DFT results

Task: estimate the r2SCAN-L result for BeBr2 (space group Ibam).
Answer: volume 28.1 Å³ per atom
Experiment gives it a volume of 26.77 Å³/atom (diffraction).

Task: estimate the B3LYP result for chalcopyrite CuGaTe2 (space group I-42d).
Answer: volume 29.2 Å³ per atom

Task: estimate the PBE+D3 result for tetragonal CsInCl3 (space group I4/m, No. 87).
Answer: volume 32.2 Å³ per atom

Q: What does r2SCAN0 give for cubic YbCd6 (space group I23, No. 197)?
A: The volume is 22.8 Å³ per atom.
When it is measured, the volume is 22.76 Å³/atom (diffraction).

Q: What does revPBE give for hexagonal Ce3Ga3Ge2O10S3 (space group P-62c, No. 190)?
A: The volume is 16.5 Å³ per atom.

Task: estimate the SCAN result for CsTi3Bi5 (space group P6/mmm).
Answer: volume 31.0 Å³ per atom

Task: estimate the BEEF-vdW result for orthorhombic holmium orthocobaltite (space group Pnma, No. 62).
Answer: volume 10.6 Å³ per atom
Experiment gives HoCoO3 (Pnma) a volume of 10.27 Å³/atom (diffraction).

Task: estimate the HSEsol result for Heusler Rh2CuSn (space group Fm-3m).
Answer: volume 14.1 Å³ per atom
Measurements on it find a volume of 14.51 Å³/atom (diffraction).

Task: estimate the optB88-vdW result for BaCuTeF (space group P4/nmm).
Answer: volume 23.1 Å³ per atom

Task: estimate the revPBE result for γ′-Fe4N (space group Pm-3m).
Answer: volume 11.1 Å³ per atom
In the lab, Fe4N (P-43m) shows a volume of 10.89 Å³/atom (diffraction).

Q: What does r2SCAN0 give for phenacite-type trigermanium tetranitride?
A: The volume is 12.1 Å³ per atom.

Task: estimate the PBE+U result for orthorhombic PbFeO(BO3) (space group Pnma, No. 62).
Answer: volume 13.3 Å³ per atom
Experimentally, it has a volume of 12.43 Å³/atom (diffraction).

Task: estimate the DFT (PBEsol) result for cubic wolfram (space group Im-3m, No. 229).
Answer: volume 15.7 Å³ per atom
In experiments on it, the volume is 15.85 Å³/atom (298 K, diffraction).

Task: estimate the RPBE result for layered lithium cobalt dioxide (space group R-3m, No. 166).
Answer: volume 8.5 Å³ per atom
Experimentally, LiCoO2 (R-3m) has a volume of 8.06 Å³/atom (diffraction).

Task: estimate the MS2 result for tetragonal strontium iron arsenide (space group I4/mmm, No. 139).
Answer: volume 19.2 Å³ per atom
In experiments on it, the volume is 19.04 Å³/atom (diffraction).

Q: What does vdW-DF2 give for B2 ScPt (space group Pm-3m)?
A: The volume is 19.3 Å³ per atom.
In experiments on it, the volume is 17.48 Å³/atom (diffraction).

Task: estimate the r2SCANh result for 1T-chromium ditelluride.
Answer: volume 26.9 Å³ per atom

Q: What does B3LYP give for orthorhombic plumbous chloride?
A: The volume is 30.3 Å³ per atom.
In the lab, it shows a volume of 25.91 Å³/atom (diffraction).

Task: estimate the HSE06+D3 result for monoclinic potassium hexafluoroyttrate (space group P2_1/c, No. 14).
Answer: volume 18.1 Å³ per atom

Q: What does DFT (PBEsol) give for orthorhombic CsSc(SeO3)2 (space group Pnma, No. 62)?
A: The volume is 17.2 Å³ per atom.
In experiments on it, the volume is 17.12 Å³/atom (298 K, diffraction).

Task: estimate the SCAN result for monoclinic LuCd4O(BO3)3 (space group Cm, No. 8).
Answer: volume 11.7 Å³ per atom
When it is measured, the volume is 11.77 Å³/atom (293 K, diffraction).

Task: estimate the AM05 result for CrF2 (space group P21/c).
Answer: volume 13.4 Å³ per atom
Measurements on it find a volume of 12.96 Å³/atom (diffraction).

Task: estimate the revPBE+D3 result for orthorhombic dicesium chromate (space group Pnma, No. 62).
Answer: volume 22.5 Å³ per atom
As measured, it has a volume of 20.71 Å³/atom (diffraction).

Task: estimate the HSEsol result for NdB6 (space group Pm-3m).
Answer: volume 9.9 Å³ per atom
In the lab, NdB6 (Pm-3m) shows a volume of 10.05 Å³/atom (diffraction).